Sn3GeO8 in #65 / r2SCAN / computed largest gap near E_F: 1.244 eV / computed E_LUMO − E_HOMO: 1.244 eV
Sb2SeSTe in #10, substitutional Hg on the Sb site (next to 2 S, 1 Se and 3 Te), 12.5% Hg / PBE / computed largest gap near E_F: 0.536 eV / computed E_LUMO − E_HOMO: 0.000 eV
SnSi2Ge3 in #8 / HSE03 / computed largest gap near E_F: 0.783 eV / computed E_LUMO − E_HOMO: 0.783 eV
rutile GeO2 in #136 / HSE06@PBE / computed largest gap near E_F: 3.413 eV / computed E_LUMO − E_HOMO: 3.413 eV; vs experiment: band gap 4.68 eV (rutile, 10 K, optical absorption)